* trigonal Ge7 Nb10 [P3̄1m, No. 162]: PBEsol average volume per atom 16 Å3/atom
* RuPN [Pmn21], Pmn21 order: PBEsol average volume per atom 11 Å3/atom
* trigonal K₂GeF₆, under biaxial strain of +1.2% in the (0001) plane: vdW-DF-cx average volume per atom 15 Å3/atom; vs measured: unstrained K2GeF6 (P-3m1): volume = 14.13 Å³/atom (diffraction)
* orthorhombic B6 Nb5 [Cmmm, No. 65], under biaxial strain of +1% in the (001) plane: PBEsol average volume per atom 11 Å3/atom